Simulation summary

Mn2O3Tl2 in P43212 by PBE+U => cell volume per atom 17.5 Å³ per atom
Pb2Sn4Se3Te3 in P2/m by LAK => cell volume per atom 32.8 Å³ per atom
AuNa2P in Cmcm by PET-OMAD-S (machine-learned potential) => cell volume per atom 21.1 Å³ per atom
Hg2STe6Zn5 in R3m by GGA-PBE => cell volume per atom 30.1 Å³ per atom
ordered Ge1.5Si1.5N4 in P-6 by GGA-PBE => cell volume per atom 11.6 Å³ per atom
ordered Ba0.5Ca0.5Ga2O4 in Imm2 by GGA-PBEsol => cell volume per atom 13.8 Å³ per atom [lab value: volume = 14.01 Å³/atom (293 K, diffraction)]
ordered Ga0.5Al0.5N in P3m1 by r²SCAN => cell volume per atom 10.9 Å³ per atom
ordered Ta0.75Nb0.25C in C2/m, +0.8% uniaxial strain along [010] by PET-OMat-S (machine-learned potential) => cell volume per atom 11.3 Å³ per atom
AsClFe2 in P-6m2 by PET-OMat-S (machine-learned potential) => cell volume per atom 17.1 Å³ per atom
inverse perovskite InLa3N by MACE-MPA-0 (machine-learned potential) => cell volume per atom 26.8 Å³ per atom [lab value: volume = 26.96 Å³/atom (diffraction)]
beta-BiI in C2/m, +1.2% biaxial strain in the (100) plane by r²SCAN+D3(BJ) => cell volume per atom 41.4 Å³ per atom [lab value: unstrained BiI (C2/m): volume = 39.78 Å³/atom (diffraction)]
Bi2Th in P4/nmm, at 1 GPa by PET-OMat-S (machine-learned potential) => cell volume per atom 32.0 Å³ per atom [lab value: Bi2Th (P4/nmm) at ambient pressure: volume = 31.27 Å³/atom (diffraction)]